Simulation summary

Formula	Symmetry	Case	Theory	Remark	Result	experiment
Cu2SnSeTe2	Cmc21	-	PET-OMat-S (machine-learned potential)	-	formation energy -0.18 eV/atom	-
Cs2LiAlCl6	Fm-3m	-	HSE06 hybrid DFT	-	theoretical band gap 5.29 eV	-
PbGe8Si3	P3m1	+1.5% shear strain between [1-100] and [11-20]	GFN1-xTB (tight binding)	-	lowest optical phonon at the zone centre (negative if imaginary) 19.90 cm⁻¹	-
Sc4PSe3	Pm-3m	-2% biaxial strain in the (111) plane	HSE03	-	lowest optical phonon at the zone centre (negative if imaginary) 78.96 cm⁻¹	-
Al5Ga	C2	-	r2SCAN meta-GGA	-	density 2.480 g/cm³; mean distance to the nearest neighbour 2.567 Å; lattice constant a 12.27 Å; lattice constant b 7.074 Å; lattice constant c 7.611 Å; β of the conventional cell 123.9 °	-
ordered Ge0.5Si0.5C	P-4m2	+3% biaxial strain in the (001) plane	r2SCAN meta-GGA	-	strain normal to the (001) plane -2.041 %	-
YAg2Zn2	I4/mmm	-	HSE06 hybrid DFT	-	formation energy -0.23 eV/atom	-
GaBiS2	P2/c	-	PET-OMat-S (machine-learned potential)	-	shear modulus (Hill average) 21.08 GPa; Young's modulus (Hill average) 57.07 GPa; Poisson's ratio (Hill average) 0.354; longitudinal speed of sound in a polycrystal 3.908 km/s; transverse speed of sound in a polycrystal 1.860 km/s; elastic Debye temperature 217.9 K	-
rhombohedral perovskite LaCuO3	-	-	PET-OMat-S (machine-learned potential)	-	volume 11.8 Å³/atom	volume 11.54 Å³/atom (diffraction)
Cs3VO2S2	Imm2	-	PBE0-1/3	-	theoretical smallest direct gap 4.808 eV	-
Ca2RhLiN	P4/mmm	-	DFT (PBEsol)	-	elastic constant C33 286.9 GPa; elastic constant C44 31.18 GPa; Drude plasma energy (mean over directions) 4.064 eV; Drude plasma energy (in the basal plane) 2.592 eV; Drude plasma energy (along c) 6.009 eV; resistivity times mean free path, ρλ (mean over directions) 14.79 10⁻¹⁶ Ω m²	-
Ga4GeAs2Se	I-42m	-	r2SCAN meta-GGA	without LO-TO splitting	highest zone-center phonon 290 cm-1	-